| Compound | Space group | Case | measured | Theory | Remark | Result |
|---|---|---|---|---|---|---|
| cubic ZnSe | Fm3̄m | - | ZnSe (F-43m): volume = 22.55 Å³/atom (diffraction) | MACE-MPA-0 (machine-learned potential) | - | volume per atom 19.2 A^3/atom |
| zinc-blende BP | - | -2.4% uniaxial deformation along [001] | - | r2SCAN+rVV10 | - | E(ε) − E(0) 7.210 meV/atom; uniaxial normal stress (compression negative) -8.098 GPa |
| PbS2 | I4/mcm | - | - | LDA | - | ΔHf -0.45 eV/atom |
| monoclinic CsRb₃Au₂Bi₂ | Pm | - | - | mBEEF | - | ΔHf -0.55 eV/atom |
| trigonal InGeSbI₆ | P312 | - | - | SevenNet-0 (machine-learned potential) | - | bulk modulus B0 10 GPa |
| Sr4Au6GaSi | Fmm2 | - | - | HSE12s+SOC | - | volume per atom 25.1 A^3/atom |
| rhombohedral Ag₂InSnSb₂ | R3m | -1.5% uniaxial deformation along [0001] | - | r2SCAN | without LO-TO splitting | top zone-centre optical mode 139 cm^-1 |
| Cu2SiS3 | Cmc21 | +1% uniaxial strain along [100] | unstrained Cu2SiS3 (Cc): band gap = 2.56 eV (powder) | B3LYP | - | computed band gap 2.74 eV |
| cubic MgZrCo₄ | F4̄3m | - | - | MACE-MPA-0 (machine-learned potential) | - | GH 53.15 GPa; Hill-averaged Young's modulus 141.9 GPa; elastic stiffness constant C11 201.5 GPa; elastic stiffness constant C12 114.5 GPa; elastic stiffness constant C44 60.77 GPa; Voigt-Reuss-Hill Poisson ratio ν_VRH 0.335 |
| monoclinic MgCdHg₂Te₄ | Pm | - | - | r2SCAN+D3(BJ)-ATM | - | volume per atom 34.5 A^3/atom |
| tetragonal Cr₃WSb₈ | P422 | under biaxial strain of -3.6% in the (110) plane, other dimensions fixed | - | HSE06 | - | average DOS within approximately ±0.4 eV of the Fermi level 0.391 states/eV per atom; electron spin polarization in an energy window around EF 21.54 %; max. atomic spin moment ms 3.950 μ_B |
| orthorhombic Ga₂S₃ | Imm2 | under biaxial strain of +1% in the (001) plane, other dimensions fixed | unstrained Ga2S3 (Cc): band gap = 3.4 eV | B1WC | - | computed minimum direct energy gap 2.620 eV |